Simulation summary

* C6ON2S4F (space group Cmc21, orthorhombic): r²SCAN+rVV10 ω_max 1557 cm^-1, average phonon frequency ⟨ω⟩ 600 cm^-1, Debye temperature θD from the average phonon frequency 1151 K, largest phonon DOS gap 126 cm^-1, phonon zero-point energy EZP 111.6 meV per atom, constant-volume specific heat capacity at 298 K 0.770 J/g·K
* ordered Ga0.5Al1.5O3 (space group P-1, triclinic): r2SCAN meta-GGA ω_max 910 cm^-1, highest long-wavelength LO phonon frequency ωLO 910 cm^-1, average phonon frequency ⟨ω⟩ 473 cm^-1, Debye temperature θD from the average phonon frequency 907 K, largest phonon DOS gap 0 cm^-1, phonon zero-point energy EZP 87.9 meV per atom
* AlPdLiF6 (space group P-31c, trigonal): r2SCAN meta-GGA ω_max 699 cm^-1, average phonon frequency ⟨ω⟩ 329 cm^-1, Debye temperature θD from the average phonon frequency 632 K, largest phonon DOS gap 32 cm^-1, phonon zero-point energy EZP 61.2 meV per atom, constant-volume specific heat capacity at 298 K 0.702 J/g·K
* Zn4B6O12Se (space group I-43m): r2SCAN meta-GGA ω_max 1151 cm^-1, highest long-wavelength LO phonon frequency ωLO 1138 cm^-1, average phonon frequency ⟨ω⟩ 565 cm^-1, Debye temperature θD from the average phonon frequency 1084 K, largest phonon DOS gap 0 cm^-1, phonon zero-point energy EZP 105.0 meV per atom
* BaTe2O6 (space group Cmcm, orthorhombic): r2SCAN meta-GGA ω_max 801 cm^-1, highest long-wavelength LO phonon frequency ωLO 801 cm^-1, average phonon frequency ⟨ω⟩ 341 cm^-1, Debye temperature θD from the average phonon frequency 654 K, largest phonon DOS gap 15 cm^-1, phonon zero-point energy EZP 63.4 meV per atom
* Co2CuAgF8 (space group Cmmm, orthorhombic): r²SCAN+U (remark: has imaginary modes; may be too low, without LO-TO splitting) ω_max 502 cm^-1
* BiY2O2 (space group I4/mmm, tetragonal): r2SCAN meta-GGA (remark: may be too low, without LO-TO splitting) ω_max 607 cm^-1
* YH2Br (space group P-3m1): r²SCAN+rVV10 ω_max 1325 cm^-1, highest long-wavelength LO phonon frequency ωLO 1325 cm^-1, average phonon frequency ⟨ω⟩ 573 cm^-1, Debye temperature θD from the average phonon frequency 1100 K, largest phonon DOS gap 205 cm^-1, phonon zero-point energy EZP 106.6 meV per atom
* Ba2CoSe2O6Cl2 (space group Pnnm, orthorhombic): r²SCAN+U ω_max 843 cm^-1, highest long-wavelength LO phonon frequency ωLO 843 cm^-1, average phonon frequency ⟨ω⟩ 282 cm^-1, Debye temperature θD from the average phonon frequency 541 K, largest phonon DOS gap 125 cm^-1, phonon zero-point energy EZP 52.4 meV per atom
* B2 YMg (space group Pm-3m): r2SCAN meta-GGA ω_max 229 cm^-1, average phonon frequency ⟨ω⟩ 150 cm^-1, Debye temperature θD from the average phonon frequency 288 K, largest phonon DOS gap 45 cm^-1, phonon zero-point energy EZP 27.9 meV per atom, constant-volume specific heat capacity at 298 K 0.419 J/g·K
* KSbB2O6 (space group Cc, monoclinic): r2SCAN meta-GGA ω_max 1507 cm^-1, highest long-wavelength LO phonon frequency ωLO 1499 cm^-1, average phonon frequency ⟨ω⟩ 526 cm^-1, Debye temperature θD from the average phonon frequency 1010 K, largest phonon DOS gap 153 cm^-1, phonon zero-point energy EZP 97.9 meV per atom
* Ag2CaGeSe4 (space group I222, orthorhombic): r²SCAN+rVV10 (remark: has imaginary modes; may be too low, without LO-TO splitting) ω_max 291 cm^-1
* Ga3FeLa4O12 (space group P-1, triclinic): r²SCAN+U ω_max 699 cm^-1, average phonon frequency ⟨ω⟩ 311 cm^-1, Debye temperature θD from the average phonon frequency 598 K, largest phonon DOS gap 29 cm^-1, phonon zero-point energy EZP 57.9 meV per atom, constant-volume specific heat capacity at 298 K 0.399 J/g·K
* SrSnOSe (space group Pnma): r²SCAN+rVV10 ω_max 598 cm^-1, highest long-wavelength LO phonon frequency ωLO 598 cm^-1
* omega-Zr (space group P6/mmm): r2SCAN meta-GGA ω_max 210 cm^-1, average phonon frequency ⟨ω⟩ 133 cm^-1, Debye temperature θD from the average phonon frequency 256 K, largest phonon DOS gap 0 cm^-1, phonon zero-point energy EZP 24.8 meV per atom, constant-volume specific heat capacity at 298 K 0.263 J/g·K; vs experimental value: Debye temperature = 306.1 K (polycrystal, from elastic constants, from ultrasonic speeds at about 7-11 GPa)
* Co5LiS8 (space group F-43m, cubic): r2SCAN meta-GGA ω_max 466 cm^-1, average phonon frequency ⟨ω⟩ 272 cm^-1, Debye temperature θD from the average phonon frequency 522 K, largest phonon DOS gap 71 cm^-1, phonon zero-point energy EZP 50.6 meV per atom, constant-volume specific heat capacity at 298 K 0.537 J/g·K
* spinel Al2ZnSe4: r2SCAN meta-GGA ω_max 387 cm^-1, highest long-wavelength LO phonon frequency ωLO 386 cm^-1, average phonon frequency ⟨ω⟩ 187 cm^-1, Debye temperature θD from the average phonon frequency 358 K, largest phonon DOS gap 16 cm^-1, phonon zero-point energy EZP 34.7 meV per atom
* Mo3Zn2O8 (space group P63mc, hexagonal): r²SCAN+U ω_max 848 cm^-1, average phonon frequency ⟨ω⟩ 388 cm^-1, Debye temperature θD from the average phonon frequency 744 K, largest phonon DOS gap 75 cm^-1, phonon zero-point energy EZP 72.1 meV per atom, constant-volume specific heat capacity at 298 K 0.438 J/g·K
* Na2SrMg(PO4)2 (space group C2/c): r2SCAN meta-GGA ω_max 1176 cm^-1, average phonon frequency ⟨ω⟩ 433 cm^-1, Debye temperature θD from the average phonon frequency 830 K, largest phonon DOS gap 362 cm^-1, phonon zero-point energy EZP 80.4 meV per atom, constant-volume specific heat capacity at 298 K 0.707 J/g·K
* MgBi2O5 (space group Cmcm, orthorhombic): r2SCAN meta-GGA (remark: has imaginary modes; may be too low, without LO-TO splitting) ω_max 582 cm^-1
* Fe10O11 (space group P-1): r²SCAN+U ω_max 574 cm^-1, highest long-wavelength LO phonon frequency ωLO 572 cm^-1, average phonon frequency ⟨ω⟩ 300 cm^-1, Debye temperature θD from the average phonon frequency 576 K, largest phonon DOS gap 0 cm^-1, phonon zero-point energy EZP 55.8 meV per atom
* BaSr2AlO4F (space group I4/mcm): r2SCAN meta-GGA ω_max 797 cm^-1, highest long-wavelength LO phonon frequency ωLO 796 cm^-1, average phonon frequency ⟨ω⟩ 294 cm^-1, Debye temperature θD from the average phonon frequency 565 K, largest phonon DOS gap 170 cm^-1, phonon zero-point energy EZP 54.7 meV per atom
* SnCoCuS4 (space group Imma, orthorhombic): r2SCAN meta-GGA ω_max 401 cm^-1, average phonon frequency ⟨ω⟩ 234 cm^-1, Debye temperature θD from the average phonon frequency 448 K, largest phonon DOS gap 0 cm^-1, phonon zero-point energy EZP 43.5 meV per atom, constant-volume specific heat capacity at 298 K 0.420 J/g·K
* rhombohedral ErOF: r2SCAN meta-GGA ω_max 593 cm^-1, highest long-wavelength LO phonon frequency ωLO 593 cm^-1, average phonon frequency ⟨ω⟩ 297 cm^-1, Debye temperature θD from the average phonon frequency 570 K, largest phonon DOS gap 0 cm^-1, phonon zero-point energy EZP 55.2 meV per atom
* InSb3S6 (space group P21/m, monoclinic): r²SCAN+rVV10 ω_max 340 cm^-1, highest long-wavelength LO phonon frequency ωLO 340 cm^-1
* Mo2C (space group P-3m1, trigonal): r2SCAN meta-GGA ω_max 667 cm^-1, average phonon frequency ⟨ω⟩ 327 cm^-1, Debye temperature θD from the average phonon frequency 627 K, largest phonon DOS gap 241 cm^-1, phonon zero-point energy EZP 60.7 meV per atom, constant-volume specific heat capacity at 298 K 0.291 J/g·K; vs experimental value: Mo2C (Pbcn): Debye temperature = 559 K (polycrystal, from elastic constants, ultrasonic pulse-echo)
* BaCuCrSe3 (space group P21/m): r2SCAN meta-GGA (remark: may be too low, without LO-TO splitting) ω_max 261 cm^-1
* Na2Se2O7 (space group P-1): r2SCAN meta-GGA ω_max 999 cm^-1, highest long-wavelength LO phonon frequency ωLO 999 cm^-1, average phonon frequency ⟨ω⟩ 370 cm^-1, Debye temperature θD from the average phonon frequency 709 K, largest phonon DOS gap 161 cm^-1, phonon zero-point energy EZP 68.8 meV per atom
* ThTl3F7 (space group Cmcm, orthorhombic): r2SCAN meta-GGA ω_max 473 cm^-1, average phonon frequency ⟨ω⟩ 166 cm^-1, Debye temperature θD from the average phonon frequency 318 K, largest phonon DOS gap 39 cm^-1, phonon zero-point energy EZP 30.8 meV per atom, constant-volume specific heat capacity at 298 K 0.261 J/g·K
* CrTi6O12 (space group P-1): r²SCAN+U ω_max 745 cm^-1, highest long-wavelength LO phonon frequency ωLO 741 cm^-1, average phonon frequency ⟨ω⟩ 393 cm^-1, Debye temperature θD from the average phonon frequency 754 K, largest phonon DOS gap 0 cm^-1, phonon zero-point energy EZP 73.1 meV per atom
* W2CuYBa4O12 (space group P4/mmm, tetragonal): r2SCAN meta-GGA (remark: has imaginary modes; may be too low, without LO-TO splitting) ω_max 841 cm^-1
* MnP-type RhSb: r2SCAN meta-GGA ω_max 219 cm^-1, average phonon frequency ⟨ω⟩ 142 cm^-1, Debye temperature θD from the average phonon frequency 272 K, largest phonon DOS gap 0 cm^-1, phonon zero-point energy EZP 26.4 meV per atom, constant-volume specific heat capacity at 298 K 0.213 J/g·K